1. Mg2Cd3SSe4 [R3m], -1.5% biaxial strain in the (0001) plane: PBEsol lowest Γ-point phonon frequency excluding acoustic modes (imaginary reported as negative) 23.67 1/cm
2. CuPd2Cd [Fm-3m], fixed ZnPd2Cu cell: HSE06 mean density of states in a window of roughly ±0.2 eV centred on EF 0.123 states/eV per atom
3. CuNiGe3O8 [Cm], -1.5% biaxial strain in the (100) plane: r²SCAN (remark: without LO-TO splitting) top zone-centre optical mode 761 1/cm
4. Sc2SbTe [R3m]: PET-OMat-S (machine-learned potential) bulk modulus K 62 GPa
5. GaAuNiLa [R3m]: rev-vdW-DF2 mean density of states in a window of roughly ±0.2 eV centred on EF 0.656 states/eV per atom, Fermi velocity averaged over the Fermi surface 4.399 10⁵ m/s
6. LiSb3O4Br2 [Amm2]: SevenNet-l3i5+D3(BJ) (machine-learned potential) (remark: without LO-TO splitting) top zone-centre optical mode 529 1/cm
7. ZnHg2Mg3Se6 [P3m1]: LDA (remark: doubtful: the gap is so narrow that the bands may be inverted) electron effective mass 0.05 m_e
8. BeZn3O4 [I-42m], at 2.5 GPa: SevenNet-0 (machine-learned potential) (remark: without LO-TO splitting) top zone-centre optical mode 656 1/cm
9. CdSe [R3m]: r²SCAN V/N 28.9 Å³ per atom; vs measured: CdSe (P63mc): volume 28.05 Å³/atom (diffraction)
10. LiFeCl6 [P-1], on the lattice of LiRuCl6: PBEsol mean NN distance 2.262 angstrom, ⟨dNN⟩ (Fe site, 6-fold coordination) 2.219 angstrom
11. ordered BaSn0.5Ge0.5 [Amm2]: HSEsol V/N 35.2 Å³ per atom
12. BaAg2SiTe2SSe [Cm]: HLE16 harmonic mean of the directional hole effective masses 0.663 m_e